{"compound": "NiFe", "space_group": "P-6m2", "system": "-2.4% uniaxial strain along [1-100]", "method": "PBE", "volume per atom [Å^3/atom]": 11, "lab value": "unstrained NiFe (P4/mmm): volume = 11.49 Å³/atom (diffraction)"}
{"compound": "V2Al9Pb3", "space_group": "P-3m1", "method": "PBE", "volume per atom [Å^3/atom]": 21}
{"compound": "orthorhombic AuCoNbY", "space_group": "No. 38", "method": "PBEsol", "volume per atom [Å^3/atom]": 18}
{"compound": "Mg5STe4", "space_group": "R3m", "method": "PBEsol", "volume per atom [Å^3/atom]": 31}